Ba2ZrRuO6 [C2/m]
functional: PBE
net magnetic moment: 0.20 μB per atom

PdNiGeSi [#25], (110)-oriented surface, 7.1-Å-thick slab
functional: PBE
mean distance to the nearest neighbour: 2.391 Å
distance between the film's outermost nuclei: 5.052 Å
shortest distance between two atoms: 2.302 Å

Al2SbP [R3m], (11-20) surface, 4.1 Å film
functional: PBEsol
theoretical smallest direct gap: 1.905 eV

Pt₂GeSi [#31]
functional: PBE
volume: 16.1 Å³ per atom

chalcopyrite AgAlSe₂, neutral Ag vacancy defect (Vac_Ag), calculated in a cell of 32 atoms
functional: PBE
theoretical widest gap near the Fermi level: 1.335 eV
theoretical gap between filled and empty levels: 0.000 eV
experiment: undoped AgAlSe2 (chalcopyrite, I-42d): band gap 2.55 eV

SrMn2P2 [P-3m1], neutral Mn vacancy, 30-atom cell, from the pure elements
functional: PBEsol
formation energy: 1.54 eV

PtSb2 [P-3m1]
functional: optB88-vdW
density of states within about 0.2 eV of the Fermi level: 0.597 states/eV per atom
mean Fermi velocity: 8.442 10⁵ m/s

ZrAs₂ [#62]
functional: PBE
lattice constant a: 6.852 Å
lattice constant b: 3.719 Å
lattice constant c: 9.127 Å
experiment: a = 6.801, b = 3.688, c = 9.033 Å (orthorhombic PbCl2-type, Pnma setting, quoted from earlier crystallographic work, on the paper's own axes)

Ta₅NbN₆ [#189]
functional: PET-MAD-S 1.6 (machine-learned potential)
formation energy: -1.31 eV per atom

InAlPSb [#156], neutral Sb vacancy defect (Vac_Sb), 36-atom simulation cell, with respect to the elemental phases
functional: PBEsol
remark: doubtful
formation energy: 2.75 eV

SiCO₄ [#9]
functional: PBE
shortest distance between two atoms: 1.377 Å

Cu₅Zn [#164], (101̄0)-oriented surface, 8.8-Å-thick slab
functional: PET-OMat-S (machine-learned potential)
surface energy: 1.41 J/m²

GaAl₄Sb₅ [#44], (100)-oriented surface, 4.4-Å-thick slab
functional: PBE
ionization potential: 4.87 eV

Nb₃Al₈ [#12]
functional: PBE
lattice constant a: 9.522 Å
lattice constant b: 3.831 Å
lattice constant c: 10.04 Å
density: 4.601 g/cm³
mean distance to the nearest neighbour: 2.724 Å
β of the conventional cell: 102.8 °

Na₉SbP₂ [#71]
functional: PBEsol
volume: 22.4 Å³ per atom

CuI [P4/nmm], sheet, 2 layers
functional: r2SCAN+D3(BJ)
ionization potential: 4.84 eV
experiment: CuI (F-43m): ionisation energy 6 eV (photoemission threshold)

rhombohedral perovskite CsGeBr₃, (112̄0)-oriented surface, 12.0-Å-thick slab
functional: PBE0@PBE
theoretical band gap: 3.71 eV

CaPbZrHfO₆ [#160]
functional: r²SCAN
remark: doubtful
mean electron effective mass: 0.46 electron masses

HfZrO₄ [#7]
functional: HSE06@PBE
theoretical band gap: 6.02 eV

BiCrO₃ [#155], neutral O vacancy defect (Vac_O) (2-fold site), calculated in a cell of 30 atoms
functional: PBE
net spin moment of the cell: 18 μB
largest spin moment on one atom: 2.846 μB

Ge₃Si₃N₈ [#5], neutral N vacancy defect (Vac_N) (site 4 of 4), calculated in a cell of 28 atoms
functional: PBEsol
theoretical widest gap near the Fermi level: 1.177 eV
theoretical gap between filled and empty levels: 0.000 eV

YCuAsP [P4/nmm], (100) surface, 5.7 Å film
functional: r²SCAN
density of states within about 0.2 eV of the Fermi level: 0.537 states/eV per atom

Pb2Sn2TeSe3 [I4/mmm]
functional: PET-OMat-S (machine-learned potential)
highest zone-centre vibration of the computed cell: 124.0 cm⁻¹

ZnSnO₃ [#12], (001)-oriented surface, 5.9-Å-thick slab
functional: PBEsol
mean distance to the nearest neighbour: 1.930 Å
distance between the film's outermost nuclei: 4.712 Å
shortest distance between two atoms: 1.875 Å